{"compound": "zinc-blende BeO", "system": "(110) plane strained biaxially by +2%", "method": "MS-B86bl", "V/N [Å3/atom]": 7.3, "expt.": "unstrained BeO (P63mc): volume = 6.90 Å³/atom (diffraction)"}
{"compound": "Ta2WCu", "space_group": "Fm-3m", "method": "SevenNet-0 (machine-learned potential)", "V/N [Å3/atom]": 16.2}
{"compound": "cubic perovskite BaZrO3", "method": "SevenNet-l3i5 (machine-learned potential)", "V/N [Å3/atom]": 15.4, "expt.": "volume = 14.73 Å³/atom (diffraction)"}
{"compound": "hexagonal Ni3Sn", "space_group": "P63/mmc", "system": "(10-10) plane strained biaxially by +1.6%", "method": "SevenNet-l3i5 (machine-learned potential)", "V/N [Å3/atom]": 13.1, "expt.": "unstrained Ni3Sn (P63/mmc): volume = 12.89 Å³/atom (diffraction)"}
{"compound": "2H-CuAlO2", "system": "uniaxially strained by -1.5% along [1-100]", "method": "LDA", "V/N [Å3/atom]": 9.6, "expt.": "unstrained CuAlO2 (P63/mmc): volume = 9.99 Å³/atom (diffraction)"}
{"compound": "orthorhombic Li2ZnBr2Cl2", "space_group": "Cmm2", "method": "PBEsol", "V/N [Å3/atom]": 24.5}
{"compound": "Sr2CuGa", "space_group": "R3m", "method": "HSE06", "V/N [Å3/atom]": 34.4}
{"compound": "tetragonal BaNi2Ga2", "space_group": "I4/mmm", "method": "r2SCAN", "V/N [Å3/atom]": 19.4}
{"compound": "NiZn2Al6", "space_group": "P-62m", "method": "HSE06", "V/N [Å3/atom]": 15.3}
{"compound": "tetragonal ZrIrCuZn", "space_group": "I-4m2", "method": "vdW-DF-cx", "V/N [Å3/atom]": 15.0}
{"compound": "trigonal HfZr3CN3", "space_group": "P3m1", "method": "r2SCAN+SOC", "V/N [Å3/atom]": 12.2}
{"compound": "orthorhombic CsMgAgO2", "space_group": "Cmme", "method": "SevenNet-0 (machine-learned potential)", "V/N [Å3/atom]": 20.3}